DFT results

compound  symmetry  method  remark  formation energy [eV atom⁻¹]  experimental value
HfNi  P2$_1$/m  AM05  -  -0.5  HfNi (Cmcm): formation enthalpy = -96.6 kJ/mol (298 K, direct synthesis calorimetry)
PdRhWV  Pmmm  DFT-r2SCAN  -  -0.1  -
CdSbSe$_3$  R$\bar{3}$  rVV10  -  -0.2  -
CaYSn2  P4/mmm  DFT-HSE06  -  -0.6  -
RbCs$_3$Sb$_2$F$_{10}$  Amm2  DFT-r2SCAN  -  -2.8  -
NiPt$_2$W  I$\bar{4}$m2  DFT-r2SCAN  -  -0.2  -
Ga3Al2P4Sb  R3m  SOGGA  -  -0.3  -
Pt$_3$Ti$_5$  Im$\bar{3}$m  DFT (LDA)  -  -0.8  -
Ga$_2$BaAs$_2$  R$\bar{3}$m  MACE-MPA-0 (machine-learned potential)  -  -0.6  -
In$_3$Zr$_4$  P6/mmm  optB88-vdW  -  -0.3  -
InCuZr  P6$_3$mc  WC  -  -0.2  -
SrAg$_4$As$_2$  R$\bar{3}$m  PBEsol+D3(BJ)  doubtful: it includes the strain energy of another functional's geometry  -0.3  -
GaV$_6$Sb  Pm$\bar{3}$  WC  doubtful: it includes the strain energy of another functional's geometry  -0.2  -
Eu2Bi3  Immm  PET-OMat-S (machine-learned potential)  -  -0.7  -
F4H2K2MgZn  I4/mmm  DFT (LDA)  -  -2.3  -
SbInO$_3$  R3c  DFT (LDA)  doubtful: it includes the strain energy of another functional's geometry  -1.7  -
LiCdSb  F-43m  RPA@r2SCAN  -  -0.5  -
TiVGe  Pmmn  DFT-HSE06  doubtful: it includes the strain energy of another functional's geometry  -0.7  -
VCsP$_2$  Fd$\bar{3}$m  DFT-r2SCAN  -  -0.5  -
ZrScMg  P4/nmm  DFT-r2SCAN  -  0.0  -
Ag2CuGeS4  I-4  DFT-PBEsol  -  -0.3  -
Ga$_3$In$_2$P$_3$TeSe$_2$  Pmm2  MS0  -  -0.4  -
Al$_5$Cu  P$\bar{1}$  SevenNet-l3i5 (machine-learned potential)  -  0.0  -
Ti2Zn  P63/mmc  r2SCAN+D3(BJ)  doubtful: a missing or small moment may come from starting with too little spin, or none  -0.1  -